Calculated properties

- cubic BaCl2 in Fm-3m, Na substituting for Ba, 1 in 8: r2SCAN meta-GGA total magnetization of the cell 0.974 Bohr magnetons, maximum site-projected spin moment 0.078 Bohr magnetons
- SnO<sub>2</sub> (tin dioxide) in P3<sub>2</sub>21, trigonal, (0001)-oriented surface, 8.3-Å-thick slab: HSE06 hybrid DFT valence band maximum below the vacuum level 8.56 eV; vs experiment: SnO2 (rutile, P42/mnm): ionisation energy 8.5 eV
- GeSb2S2Te2 in R3m: HSEsol theoretical max. energy gap near E<sub>F</sub> 0.656 eV, theoretical ε(lowest unoccupied) − ε(highest occupied) 0.656 eV
- TiW2NiGe8 in Pm: PET-OMat-S (machine-learned potential) G<sub>H</sub> 67.12 GPa, Hill Young's modulus E<sub>H</sub> 168.4 GPa, highest Gamma-point phonon wavenumber of the calculated cell 295.2 cm-1, Hill-averaged Poisson ratio 0.255, polycrystalline P-wave velocity 4.772 km s⁻¹, S-wave velocity of the polycrystalline material 2.738 km s⁻¹
- W<sub>2</sub>SSe<sub>3</sub> in C2/m, monoclinic: PBE+D3(BJ) atomic volume 19.3 Å3/atom
- alpha-cobalt, (0001)-oriented surface, 14.1-Å-thick slab: DFT (PBE) work function Φ 4.97 eV; vs experiment: work function 5.2 eV (single crystal, (0001) face, angle-resolved photoemission)
- SnGe4 in Imm2, As substituting for Ge (site 5 of 5), 12.5% As: DFT (PBE) density of states N(E) averaged over approximately E<sub>F</sub> ± 0.4 eV 0.214 states/eV per atom
- Mg<sub>2</sub>Hf<sub>2</sub>ZrTiO<sub>10</sub> in Cm, monoclinic: DFT (PBEsol) (remark: doubtful) electron effective mass 5.31 m0